First-principles data

| Compound | Space group | System | Functional | Remark | Result | experimental value |
|---|---|---|---|---|---|---|
| rhombohedral MoS₂ | - | under biaxial strain of +2.25% in the (0001) plane | PBE+D3(BJ) | - | energy difference ΔE with respect to the unstrained lattice 14.22 meV per atom; mean biaxial stress (tension positive) 5.908 GPa | - |
| chalcopyrite AgInS₂ | #122 | (110) in-plane biaxial strain of +3%, no out-of-plane cell relaxation | DFT-PBEsol | - | energy difference ΔE with respect to the unstrained lattice 16.63 meV per atom; mean biaxial stress (tension positive) 3.728 GPa | - |
| Pb2Ge5Si5 | P3m1 | +0.8% biaxial strain in the (0001) plane | MACE-MPA-0 (machine-learned potential) | - | V/N 25.1 Å³/atom | - |
| ScGa2AlN4 | P3m1 | at 16 GPa | DFT-PBE | - | calculated band gap Eg 2.90 eV | - |
| Hg₂Mn₃O₈ | #12 | - | DFT-PBEsol | - | largest single-site spin moment (m_max) 2.425 Bohr magnetons | - |
| NaO₆Si₂Y | #123 | pressure: 4 GPa | DFT-PBEsol | - | Hill shear modulus 161.7 GPa; polycrystalline Young's modulus (Hill) 400.3 GPa; elastic constant C11 419.9 GPa; elastic constant C12 154.6 GPa; elastic constant C13 186.8 GPa | - |
| CeVO4 | I41/amd | - | DFT-PBE | - | E_form -3.01 eV atom⁻¹ | - |
| InCrV2O8 | C2/m | -1% biaxial strain in the (001) plane | DFT-PBEsol | - | maximum distance from V to its first-shell neighbors 1.777 Å; strain perpendicular to the (001) plane 0.806 % | - |
| ordered SrZr₀.₅Ti₀.₅O₃ | #123 | - | DFT-PBE | - | calculated band gap Eg 1.82 eV | - |
| Zn2Ge3Cu3O8 | P4mm | - | DFT (LDA) | doubtful: it relaxed to a cell whose proportions differ from the given one's by over 8% | V/N 12.1 Å³/atom | - |
| Zr2Co21B6 | Fm-3m | - | DFT-PBE | - | E_form -0.28 eV atom⁻¹ | - |
| ordered InGa₀.₅Al₀.₅S₃ | #146 | pressure: 4 GPa | DFT-PBE | - | calculated minimum direct band gap 1.186 eV | - |
| GeInScSe₄ | #119 | under biaxial strain of +3% in the (001) plane | PET-MAD-S 1.6 (machine-learned potential) | - | V/N 25.4 Å³/atom | - |
| BFeMo | #69 | under biaxial strain of +1% in the (001) plane | DFT-PBE | - | total magnetic moment per atom 0.00 μB per atom | - |
| wurtzite CdTe | P63mc | - | GW (G₀W₀@PBE) | - | calculated minimum direct band gap 1.216 eV | CdTe (P63mc): band gap = 1.47 eV (film, UV-Vis absorption) |
| Sb₅Sm₃V | #193 | - | DFT-PBE | - | unit-cell edge length a 9.283 Å; lattice parameter c 6.306 Å | - |
| WMoS2Se2 | P3m1 | - | PBE+D3(BJ) | - | unit-cell edge length a 3.212 Å; lattice parameter c 12.39 Å; crystallographic density Dx 7.529 g/cm³; mean NN distance 2.447 Å | - |
| NiAs-type NiTe | - | - | DFT (LDA) | - | V/N 17.6 Å³/atom | volume = 18.15 Å³/atom (diffraction) |
| O₃PbRu | #221 | in the BaRuO₃ lattice | DFT-PBE | doubtful | total magnetic moment per atom 0.34 μB per atom | - |
| MnNiTi2O6 | R3 | - | PET-OMat-S (machine-learned potential) | - | V/N 10.8 Å³/atom | - |
| face-centered cubic Li | - | under biaxial strain of +3% in the (111) plane | MEAM (force field) | - | V/N 22.2 Å³/atom | unstrained Li (Fm-3m): volume = 21.35 Å³/atom (diffraction) |
| ScFeO3 | R3m | - | MACE-MPA-0 (machine-learned potential) | - | elastic constant C11 179.7 GPa; elastic constant C12 71.10 GPa; elastic constant C13 11.35 GPa; elastic constant C33 153.4 GPa; elastic constant C44 -55.20 GPa | - |
| ordered Mg₀.₅Cd₀.₅SnO₂ | #99 | - | DFT (LDA) | - | me* 0.48 m0 | - |
| cubic RbPbBr3 | Pm-3m | - | DFT-PBEsol | - | Hill shear modulus 8.06 GPa; polycrystalline Young's modulus (Hill) 21.50 GPa; elastic constant C11 52.27 GPa; elastic constant C12 6.02 GPa; elastic constant C44 3.24 GPa | - |